KNbSe2 [P63/mmc] / r2SCAN / volume 23 Å³/atom; vs experimental value: volume = 22.34 Å³/atom (diffraction)
CoZnB [Cmcm, #63] / r2SCAN / volume 10 Å³/atom
Li2IrTeSe5 [P212121, #19] / r2SCAN / volume 21 Å³/atom
Ti8Ta6N11 [R-3m] / r2SCAN / volume 11 Å³/atom
Ti3Nb2Mn5 [Cmcm] / r2SCAN / volume 15 Å³/atom
YNi2C2 [P4/nmm, #129] / r2SCAN / volume 12 Å³/atom
Zr2WSe7 [P21/m, #11] / r²SCAN+rVV10 / volume 25 Å³/atom
Pt2CuGa [P4/mmm, #123] / r2SCAN / volume 14 Å³/atom
NaNi3O6 [Pmm2, #25] / r²SCAN+U+rVV10 / volume 11 Å³/atom
Sc4Ge4NO2F27 [P1, #1] / r²SCAN+rVV10 / volume 15 Å³/atom
TaMo2C2 [C2/m, #12], nonmagnetic calculation / r2SCAN / volume 12 Å³/atom
Zr3C2Sb [P63/mmc] / r2SCAN / volume 16 Å³/atom
Cs2Cr3H10 [C2/m] / r2SCAN / volume 14 Å³/atom
ScC3N5 [P1, #1] / r²SCAN+rVV10 / volume 15 Å³/atom
Nb3Mo2C [C2/m, #12] / r2SCAN / volume 16 Å³/atom
VBO4 [I-4, #82] / HSE06 / volume 15 Å³/atom
In3P2 [Cmc21, #36] / r²SCAN+rVV10 / volume 26 Å³/atom
Na2SnOsO6 [C2/m] / r2SCAN / volume 12 Å³/atom
Hf3N2 [I4/mmm, #139] / r2SCAN / volume 14 Å³/atom
InAlSn [Imm2, #44] / r2SCAN / volume 24 Å³/atom
VCr3Ni3 [P21/m, #11] / r2SCAN / volume 12 Å³/atom
BaFe2Se4 [I422, #97] / r2SCAN / volume 28 Å³/atom
BN [P63/mmc, #194] / HSE06+D3 / volume 10 Å³/atom; vs experimental value: volume = 9.04 Å³/atom (diffraction)
BaYO(BO3) [P-6m2, #187] / r2SCAN / volume 14 Å³/atom
CaYMnZrO6 [Cc, #9] / r2SCAN / volume 12 Å³/atom
Zn2Ti2O5 [Pmn21, #31] / r²SCAN+U / volume 11 Å³/atom
Ba3O2(O2) [I4/mmm, #139] / r2SCAN / volume 20 Å³/atom
BaTa3Zn5 [P-3m1, #164] / r2SCAN / volume 21 Å³/atom
ZnFeInO4 [Cm] / r²SCAN+U / volume 12 Å³/atom
MgGa2GeN4 [Pmn21, #31] / r2SCAN / volume 12 Å³/atom
Ni4RuTa3Te4 [P2/m, #10] / r²SCAN+rVV10 / volume 19 Å³/atom
Hf3Nb5S4 [C2/m, #12] / r2SCAN / volume 18 Å³/atom